Simulation summary

[PBE] HfFe₆Ge₆ (space group P6/mmm): DOS within ~0.4 eV of EF = 0.844 states/eV per atom, DOS spin polarization near EF = -21.13 %, largest on-site spin moment = 1.890 Bohr magnetons; vs experiment: ordered moment = 1.9 μB (for Fe, at a low temperature, by neutron diffraction, on a powder)